Computed values

[MACE-MPA-0 (machine-learned potential)] Rh2O3(II)-type In2O3, under biaxial strain of +1% in the (001) plane: volume = 13.0 Å³ per atom; vs experiment: unstrained In2O3 (R-3c): volume = 12.61 Å³/atom (diffraction)
[GGA-PBE] cubic MoAl12 (space group Im-3, No. 204): volume = 16.8 Å³ per atom
[GGA-PBEsol] tetragonal Bi2FeAlO6 (space group P4/mmm, No. 123), P = 3 GPa: volume = 10.6 Å³ per atom
[GGA-PBE] tetragonal MnFeNi (space group I4mm, No. 107): volume = 11.2 Å³ per atom
[GGA-PBE] rhombohedral CoAl5 (space group R-3c, No. 167): volume = 14.6 Å³ per atom
[MACE-MPA-0 (machine-learned potential)] wurtzite GaAs, under biaxial strain of -1% in the (10-10) plane: volume = 23.4 Å³ per atom; vs experiment: unstrained GaAs (F-43m): volume = 22.59 Å³/atom (diffraction)
[rigid-ion Morse (force field)] trigonal MgCoO2 (space group P3m1, No. 156) (remark: not the ground state): volume = 12.0 Å³ per atom
[PET-OMat-S (machine-learned potential)] rock-salt LaP, under biaxial strain of -2.4% in the (001) plane: volume = 26.6 Å³ per atom; vs experiment: unstrained LaP (Fm-3m): volume = 27.18 Å³/atom (diffraction)
[PET-OMat-S (machine-learned potential)] cubic Ba2ZrTiO6 (space group Fm-3m, No. 225): volume = 14.1 Å³ per atom
[optB88-vdW] MoSeTe (space group P3m1): volume = 23.9 Å³ per atom
[SevenNet-0 (machine-learned potential)] rhombohedral Cs4TiGeCl12 (space group R-3m, No. 166): volume = 33.1 Å³ per atom
[GGA-PBEsol] monoclinic Sn2ZnO3 (space group C2/m, No. 12), under biaxial strain of +1% in the (001) plane: volume = 16.3 Å³ per atom
[MACE-MPA-0+D3(BJ) (machine-learned potential)] monoclinic SnSiO4 (space group P2_1, No. 4), under biaxial strain of +2% in the (001) plane: volume = 18.2 Å³ per atom
[GGA-PBEsol] quartz-type BPO4 (space group P3121): volume = 9.7 Å³ per atom; vs experiment: volume = 9.48 Å³/atom (diffraction)
[PET-OMAD-S (machine-learned potential)] SnAsGe2 (space group Pmm2): volume = 20.9 Å³ per atom
[PET-OMat-S (machine-learned potential)] hexagonal Sc2GaP3 (space group P-6m2, No. 187): volume = 18.6 Å³ per atom
[GGA-PBEsol] tetragonal LaYAl2O6 (space group I-42m, No. 121), P = 16 GPa: volume = 9.8 Å³ per atom
[revPBE+D3(BJ)] rhombohedral Cd2SeTe (space group R-3m, No. 166), +1.2% strain applied along the [0001] axis: volume = 24.6 Å³ per atom
[revTPSS] rhombohedral AgF2H (space group R-3m, No. 166): volume = 14.2 Å³ per atom
[GGA-PBEsol] orthorhombic RbB3C5 (space group Amm2, No. 38): volume = 14.9 Å³ per atom
[GGA-PBEsol] hexagonal InScO3 (space group P6_3/mmc, No. 194), under biaxial strain of -0.5% in the (0001) plane: volume = 12.6 Å³ per atom
[GGA-PBEsol] rhombohedral Ta4Mo2RuCo (space group R-3m, No. 166), under biaxial strain of -1% in the (0001) plane: volume = 15.4 Å³ per atom
[GGA-PBE] orthorhombic PdNiGeSi (space group Pmn2_1, No. 31): volume = 14.5 Å³ per atom
[r²SCAN] orthorhombic Ti2NbCo9 (space group Cmmm, No. 65), +2.4% strain applied along the [100] axis: volume = 11.4 Å³ per atom
[GGA-PBE] orthorhombic Pb2TiTaO6 (space group Pmm2, No. 25), P = 1.5 GPa: volume = 13.1 Å³ per atom
[MACE-MPA-0 (machine-learned potential)] cubic TiO2 (space group Fd-3m, No. 227), under biaxial strain of -1.2% in the (001) plane: volume = 24.7 Å³ per atom; vs experiment: unstrained TiO2 (P42/mnm): volume = 10.41 Å³/atom (diffraction)
[GGA-PBEsol] orthorhombic HfZrSe4 (space group Cmmm, No. 65): volume = 25.6 Å³ per atom
[RPBE+D3] rhombohedral BP (space group R-3m, No. 166): volume = 11.8 Å³ per atom; vs experiment: BP (F-43m): volume = 11.68 Å³/atom (diffraction)
[GGA-PBE] rock-salt NaCl (space group Fm-3m): volume = 23.3 Å³ per atom; vs experiment: volume = 22.19 Å³/atom (diffraction)
[GGA-PBEsol] rhombohedral Zn2HfSnO6 (space group R3, No. 146): volume = 11.4 Å³ per atom
[PET-MAD-S 1.6 (machine-learned potential)] Al2PBi (space group R-3m), -2.4% biaxial strain in the (0001) plane: volume = 19.9 Å³ per atom
[revPBE] R8 Ge (space group R-3): volume = 22.3 Å³ per atom; vs experiment: Ge (Fd-3m): volume = 22.63 Å³/atom (diffraction)